| Crystal | Space group | System | expt. | Theory | Remark | Result |
|---|---|---|---|---|---|---|
| dimolybdenum carbide (Mo$_{2}$C) | P-3m1, #164 | - | - | revTPSS | - | density of states N(E) averaged over approximately E$_{F}$ ± 0.2 eV 0.490 states/eV per atom; mean magnitude of the group velocity on the Fermi surface 6.211 10⁵ m/s |
| Sc$_{3}$PdO | I4/mcm, #140 | - | - | r2SCAN+rVV10 | doubtful: it includes the strain energy of another functional's geometry | ΔE$_{f}$ -1.76 eV/atom |
| Sc2AlGaN4 | R3m | - | - | CAM-B3LYP | - | calculated E$_{g}$^dir 6.044 eV |
| Ga2Al2TeSSe4 | Pm | - | - | rVV10 | doubtful: the gap is so narrow that the bands may be inverted | m$_{h}$* (harmonic average over directions) 0.593 m0 |
| La$_{2}$InGe | P4/mmm, #123 | - | - | DFT-PBEsol | doubtful | mean magnitude of the group velocity on the Fermi surface 3.461 10⁵ m/s |
| kesterite CZTS | - | +1.2% biaxial strain in the (001) plane | - | r2SCAN+rVV10+SOC | - | calculated E$_{g}$^dir 0.391 eV |
| LiHfRhSn | F-43m, #216 | - | - | PBEsol on HSE06 bands + SOC | - | electron mobility averaged over all directions at room temperature 12.79 cm² V⁻¹ s⁻¹; μ$_{h}$ (300 K, directional average) 88.34 cm² V⁻¹ s⁻¹ |
| HgGa$_{4}$Sb$_{4}$Te | R3m, #160 | +2% uniaxial strain along [11-20] | - | DFT-HSE06 | - | cell volume per atom 30.4 Å3/atom |
| Rb$_{2}$KTlI$_{4}$ | P2/m, #10 | - | - | N12 | without LO-TO splitting | highest optical phonon frequency at Γ 102 1/cm |
| V5Ni | P-1 | - | - | MACE-MPA-0 (machine-learned potential) | - | cell volume per atom 13.0 Å3/atom |
| Eu$_{2}$Fe$_{4}$AsP$_{3}$ | Amm2, #38 | - | - | PET-OMat-S (machine-learned potential) | - | minimum optical phonon frequency ω$_{min}$ at the Γ point (imaginary modes negative) 92.58 1/cm |
| cupric oxide (CuO) | P4$_{2}$/mmc, #131 | +3% biaxial strain in the (100) plane | - | vdW-DF-cx | - | calculated E$_{gap}$ 0.00 eV |
| ScRuNiIn | F-43m, #216 | - | - | MACE-MPA-0 (machine-learned potential) | - | Voigt–Reuss–Hill shear modulus 52.02 GPa; Hill Young's modulus E$_{H}$ 138.8 GPa; c$_{11}$ 182.0 GPa; c$_{12}$ 118.2 GPa; c$_{44}$ 72.21 GPa; Poisson's ratio (Voigt–Reuss–Hill average) 0.334 |
| HfMoN$_{2}$ | P-6m2, #187 | - | - | DFT-r2SCAN | - | lattice parameter along the a axis 3.619 Å; cell length c 4.441 Å; theoretical density 9.970 g/cm³; average nearest-neighbor distance ⟨d$_{NN}$⟩ 2.090 Å; mean interatomic distance between molybdenum and its 5 nearest neighbouring atoms 2.142 Å |
| IrRhZnSn | F-43m | - | - | r2SCAN+rVV10+SOC | - | ΔE$_{f}$ -0.35 eV/atom |
| Ni5AuSn6 | R-3 | -0.75% biaxial strain in the (0001) plane | - | DFT-r2SCAN | - | lattice parameter along the a axis 6.913 Å; cell length c 15.43 Å; theoretical density 9.381 g/cm³; average nearest-neighbor distance ⟨d$_{NN}$⟩ 2.557 Å; shortest Au–neighbor distance in the first coordination shell 2.583 Å; maximum distance from Au to its first-shell neighbors 2.773 Å |
| Cd$_{2}$Hg$_{3}$S$_{3}$Se$_{2}$ | Imm2, #44 | +1.2% biaxial strain in the (001) plane | - | DFT-HSE06 | - | calculated E$_{gap}$ 0.72 eV |
| Zn$_{5}$OSe$_{4}$ | I-4m2, #119 | - | - | MACE-MPA-0+D3(BJ) (machine-learned potential) | - | ΔE$_{f}$ -0.79 eV/atom |
| Rh$_{5}$Cd | P4/mmm, #123 | - | - | r2SCAN+rVV10 | - | ΔE$_{f}$ 0.01 eV/atom |
| BaMgC$_{2}$O$_{6}$ | R-3, #148 | - | BaMgC2O6 (R32): volume = 12.21 Å³/atom (diffraction) | DFT-HSE06 | - | cell volume per atom 12.4 Å3/atom |
| LaCu$_{4}$In | Cmmm, #65 | - | - | PET-OMAD-S (machine-learned potential) | - | minimum optical phonon frequency ω$_{min}$ at the Γ point (imaginary modes negative) 54.73 1/cm |
| manganese distannide (MnSn$_{2}$) | P4/mmm, #123 | - | - | v2-sregTM | not the ground state | net magnetic moment μ 1.21 μ_B/atom |
| CoGeSi | P2$_{1}$/m, #11 | - | - | DFT-r2SCAN | - | density of states N(E) averaged over approximately E$_{F}$ ± 0.2 eV 0.288 states/eV per atom; ħω_p (directional average) 3.901 eV; product of resistivity and electron mean free path, averaged over directions 17.58 10⁻¹⁶ Ω m² |
| Mn$_{2}$Al$_{2}$SiGe | Imma, #74 | - | - | DFT-PBEsol | - | ΔH$_{mix}$ relative to MnAlGe (P4/nmm) and MnAlSi (P4/nmm) 1.076 meV per atom; Poisson's ratio (Voigt–Reuss–Hill average) 0.292; polycrystalline longitudinal elastic wave velocity v$_{l}$ 6.741 km/s; transverse acoustic velocity v$_{T}$ in polycrystalline form 3.656 km/s; Θ$_{D}$ (elastic) 504.0 K |
| Cs$_{2}$MgH$_{4}$ | I4/mmm, #139 | +1.2% biaxial strain in the (100) plane | - | DFT-PBEsol | - | static ε$_{r}$ 8.9 |
| Pd$_{4}$Ni | I4/mmm, #139 | +2% uniaxial strain along [110], other dimensions held | - | MEAM (force field) | - | elastic strain energy 4.008 meV per atom; uniaxial stress σ (positive in tension) 4.462 GPa |
| Zr$_{3}$B$_{4}$ | Immm, #71 | - | - | r2SCAN-L | - | density of states N(E) averaged over approximately E$_{F}$ ± 0.4 eV 0.442 states/eV per atom |
| Ga$_{2}$AlB$_{2}$N$_{5}$ | R3m, #160 | - | - | DFT-PBEsol | - | ΔE$_{f}$ -0.70 eV/atom |
| Rb$_{2}$HfBr$_{4}$I$_{2}$ | C2/m, #12 | - | - | PET-OMat-S (machine-learned potential) | - | Voigt–Reuss–Hill shear modulus 2.20 GPa; Hill Young's modulus E$_{H}$ 5.84 GPa; Poisson's ratio (Voigt–Reuss–Hill average) 0.328; polycrystalline longitudinal elastic wave velocity v$_{l}$ 1.442 km/s; transverse acoustic velocity v$_{T}$ in polycrystalline form 0.730 km/s; Θ$_{D}$ (elastic) 70.51 K |
| LiPbSb | P4/nmm, #129 | - | - | DFT-r2SCAN | - | m$_{e}$* 0.16 m0 |
| AuCu$_{2}$Sn | P3m1, #156 | - | - | DFT-r2SCAN | - | product of resistivity and electron mean free path along the c direction 8.749 10⁻¹⁶ Ω m² |
| wurtz-stannite Ag$_{2}$ZnSiS$_{4}$ | - | - | Ag2ZnSiS4 (monoclinic, Pc): density = 4.366 g/cm³ (calculated from X-ray cell) | DFT-r2SCAN | - | lattice parameter along the a axis 7.323 Å; lattice constant b 7.044 Å; cell length c 6.444 Å; theoretical density 4.371 g/cm³; average nearest-neighbor distance ⟨d$_{NN}$⟩ 2.254 Å; mean interatomic distance between sulfur and its 4 nearest neighbouring atoms 2.400 Å |